First-principles data

r2SCAN+rVV10, Reuss's bound at 300 K gives KNaTe [Pnma] a bulk modulus in the Reuss approximation at 300 K using r²SCAN with van der Waals corrections of 18.2 GPa.
r²SCAN predicts that CuSi₄P₃ [Pmm2] has a calculated density of 3.03 g/cm^3, a signed distance to the hull of all other phases (positive above) of 18 meV per atom, a cohesive energy E_c of 4.28 eV per atom and a total density of states (TDOS) at E_F of 0.06 per eV per atom.
r2SCAN+rVV10 gives B₂S₂O₉ [C2] (remark: without LO-TO splitting) a highest Γ-point phonon frequency of 1447 cm-1.
HSE06+D3 gives Cd₇In₂Te₁₀ [C2] a theoretical energy band gap of 1.65 eV.
r²SCAN gives Na5Pb3Sb [P63/mcm] a calculated density of 5.60 g/cm^3, a signed distance to the hull of all other phases (positive above) of 252 meV per atom, a cohesive energy E_c of 1.95 eV per atom and a total density of states (TDOS) at E_F of 0.52 per eV per atom.
phonons alone in PBEsol, with the spins held in order, at 300 K gives Co₃PtN [Pm3̄m] an electron-phonon resistivity ρ_e-ph at T = 300 K of 20.08 micro-ohm cm and a phonon-limited electron MFP at 300 K of 8.9 nm.
r²SCAN predicts that Dy₂Pd₃PbBi [R3m] has a calculated density of 11.36 g/cm^3, a signed distance to the hull of all other phases (positive above) of 53 meV per atom and a total density of states (TDOS) at E_F of 0.39 per eV per atom.
r²SCAN gives Hf₃B₂N₂ [P6̄m2] a net magnetization of 0.00 Bohr magnetons per atom.
HSE gives BaAg₂S₂ [I4₁/amd] a theoretical energy band gap of 3.12 eV.
r2SCAN+D4 gives Ge₂Sb₂Te₅ [P3m1] a calculated density of 6.24 g/cm^3 and a signed distance to the hull of all other phases (positive above) of 24 meV per atom. Measurements on Ge2Sb2Te5 (trigonal, P-3m1) find a density of 6.35 g/cm³ (single crystal, X-ray density).
r²SCAN predicts that NaAsS2 [C2/c] has a calculated density of 2.97 g/cm^3 and a cohesive energy E_c of 3.16 eV per atom. Experimentally, NaAsS2 (monoclinic, P21/c) has a density of 2.86 g/cm³ (directly measured density).
r2SCAN+rVV10, for one domain at 0 K gives zincblende MgS an absolute value of the piezoelectric charge constant d_33 along the c axis of 0.0 pC/N.
r2SCAN+rVV10 predicts that NaSnS₂ [R3̄m] has a calculated density of 3.95 g/cm^3, a signed distance to the hull of all other phases (positive above) of 88 meV per atom, a cohesive energy E_c of 3.52 eV per atom and a total density of states (TDOS) at E_F of 0.55 per eV per atom.
r²SCAN predicts that NbPtSn [F4̄3m] has a mean atomic volume of 20.6 Å^3/atom.
r2SCAN+D4 predicts that PtSe2 [R-3m] has a mean atomic volume of 22.8 Å^3/atom. Measurements on PtSe2 (P-3m1) find a volume of 20.18 Å³/atom (diffraction).
HSE predicts that Pb2CuIn3Se7 [Cm] has a theoretical energy band gap of 1.01 eV.
DD-r2SCANH with spin-orbit coupling predicts that Tl2O [P-3m1] has a difference between the lowest direct and fundamental band gaps (E_dir − E_g) in DD-r2SCANH of 0.31 eV.
r2SCAN+rVV10 predicts that Ca₃InS₄ [I4/mmm] has a minimum plasma frequency over polarization directions of 0.21 eV, a solar absorptivity of a planar surface of 69 %, a plasmonic quality factor −ε_1/ε_2 at 633 nm of 0.00, a reflectivity at 633 nm of 12 %, a luminous transmittance in daylight (10 nm film) of 91 % and an absolute reflectance anisotropy between polarizations at 633 nm of 12 points.
r²SCAN predicts that K₃NbO₄ [Pmn2₁] has a high-frequency dielectric constant of 2.42, a lowest zone-centre optical mode frequency of 54 cm-1, a highest zone-centre vibrational frequency including the LO shift of 815 cm-1 and a mean infrared-active phonon frequency of 176 cm-1.
GGA-PBEsol predicts that behierite (TaBO₄) (temperature: 300, grain: 20) has a τ_4ph⁻¹/τ_tot⁻¹ of heat-carrying modes (300 K, BTE, PBEsol) of 2 % and a MFP above which phonons contribute half of κ_L at 300 K from the Boltzmann transport equation with PBEsol of 197.0 nm.
r²SCAN predicts that BiScO₃ [R3m] has a net magnetization of 0.00 Bohr magnetons per atom.
the Wannier-Mott model (on r2SCAN's masses and permittivity) gives ordered In₀.₅Al₀.₅N [I4̄2d] an effective Bohr radius of the Mott-Wannier exciton of 20.6 Å and a Wannier-Mott exciton binding energy of 0.063 eV.
r2SCAN+rVV10 predicts that Ba₂CaCl₆ [Immm] has a net magnetization of 0.00 Bohr magnetons per atom.
r2SCAN+D4 predicts that alpha-GeSe [Pnma] has a closest approach in energy of the top valence band to the next lower band around the VBM of 0.62 eV, a hole effective mass in the lightest direction of 0.66 m_e, a hole effective mass in the heaviest direction of 1.65 m_e, a separation ΔE between the top valence band and the next lower band at the hole band edge of 0.96 eV and an average in-plane electron effective mass of 1.01 m_e.
crystal optics for second-harmonic generation (r2SCAN's bands, shifted to HSE06's gap) gives RbPb(CO₃)F [P6̄m2] (wavelength: 1064) a walk-off angle along the optimal phase-matching direction at 1064 nm of 4.1 deg, a birefringence (λ = 1064 nm) of 0.129 and a shortest phase-matched second-harmonic wavelength of 312 nm.
G0W0 with spin-orbit coupling gives LiBiCl₄ [P1̄] a theoretical energy band gap of 4.37 eV.
GGA-PBEsol gives Zr₅Si₃B [P6₃/mcm] a mean linear thermal expansion coefficient at 300 K (full QHA, PBEsol) of 6.9 ×10⁻⁶ K⁻¹ and a degree of compensation of positive thermal expansion by NTE modes at T = 300 K, calculated with PBEsol of 1 %.
GGA-PBEsol gives MgPoF₆ [R3̄] a theoretical energy band gap of 5.23 eV.
Pollmann-Büttner model on r2SCAN+rVV10, with the ions' screening gives NaHgSbSe₃ [P2₁3] a binding energy of the direct exciton including lattice screening of 0.1121 eV and a direct exciton radius including ionic screening of 8.0 Å.
HSE gives PbLaO₂Br [Cmcm] a theoretical minimum direct band gap of 4.53 eV.
GGA-PBEsol predicts that CeThO₄ [I4₁/amd] (temperature: 300) has a largest principal value of the PBEsol BTE lattice thermal conductivity tensor at 300 K of 10.15 W m-1 K-1, a lattice thermal conductivity along the least conductive direction at 300 K (BTE, PBEsol) of 9.97 W m-1 K-1, a κ_L,max/κ_L,min at 300 K from the PBEsol phonon BTE of 1.02, a PBEsol-BTE mean phonon thermal conductivity at 300 K neglecting phonon-isotope scattering of 10.04 W m-1 K-1, a mean relative phonon linewidth at 300 K (BTE, PBEsol) of 2.1 % and a relative contribution of phonon coherences to the lattice thermal conductivity at 300 K (BTE, PBEsol) of 7 %.
r2SCAN+rVV10, for the best-conducting or the mean polarisation predicts that ThReN₃ [R3̄c] has a lowest plasmon energy for the most conductive or the average polarisation of 14.44 eV.